Calculated properties

diffusion Monte Carlo on cohesion (with LDA's fixed nodes) run on monoclinic BaSeF in C2/m finished: diffusion Monte Carlo cohesive energy = 4.68 eV/atom
DFT (PBEsol) run on tetragonal CrTa₂B₂ in P4/mbm, (201) surface, no spin finished: surface energy σ = 3.62 J/m²
G0W0 with the Wannier-Mott model (from r²SCAN) run on orthorhombic CaB₂C₆ in Fmm2 (remark: with the binding by the Wannier-Mott model) finished: computed optical bandgap at the G0W0/BSE level = 1.02 eV, lowest direct exciton energy (G0W0+BSE) = 1.02 eV
r²SCANh run on triclinic Ga₇InO₁₂ in P1̄ finished: magnetization M = 0.00 μB per atom
r2SCAN meta-GGA run on TaVO4 in I41md finished: G = 108 GPa, modulus of elasticity = 280 GPa
the RPA on formation and cohesion (on r²SCAN's orbitals) run on hexagonal Be₃N₂ finished: RPA cohesive energy = 5.02 eV/atom, E_f (RPA) = -1.19 eV/atom; vs experiment: formation enthalpy -571.1 kJ/mol (hexagonal, 298.15 K)
r²SCAN+rVV10 run on VTe in P4/nmm finished: crystallographic density D_x = 5.83 g cm⁻³, decomposition energy (negative if stable) = 307 meV/atom, atomisation energy per atom = 4.05 eV/atom
r²SCAN+U run on triclinic CoCaF₆ in P1̄ finished: crystallographic density D_x = 3.38 g cm⁻³, decomposition energy (negative if stable) = -30 meV/atom
r2SCAN meta-GGA run on orthorhombic Ta₂TiB₄ in Immm finished: G = 238 GPa, modulus of elasticity = 560 GPa
HSE06 hybrid DFT run on half-Heusler LiMgP in F-43m finished: computed band-gap energy = 2.15 eV; vs experiment: band gap 2.3 eV (cubic MgAgAs type (C1b, half-Heusler), powder, 300 K, UV-Vis diffuse reflectance)
HSE06 hybrid DFT run on spinel Al₂HgS₄ finished: computed smallest direct band-gap energy E_g,dir = 2.37 eV
r²SCAN+U run on MnCO3 in P2/c finished: largest atom-resolved magnetic moment = 4.28 μB, volume magnetization μ_0M = 0.00 T, FM stabilisation energy against the most favourable competing order = -8 meV per magnetic atom; vs experiment: MnCO3 (calcite, R-3c): ordered moment 5 μB (for Mn)
r2SCAN meta-GGA run on trigonal LaCaLiH₆ in P3 finished: enthalpy of formation = -0.60 eV/atom
r2SCAN meta-GGA run on monoclinic ScSr₂SbO₆ finished: G = 88 GPa, modulus of elasticity = 224 GPa
r2SCAN meta-GGA run on orthorhombic Ir₆VTi₅ in Immm finished: G = 109 GPa, modulus of elasticity = 285 GPa
r2SCAN meta-GGA run on tetragonal SnCrRh₂ in I4/mmm finished: largest atom-resolved magnetic moment = 3.11 μB, volume magnetization μ_0M = 0.00 T, magnitude of the spin polarisation P at the Fermi energy = 0.00 %, FM stabilisation energy against the most favourable competing order = -123 meV per magnetic atom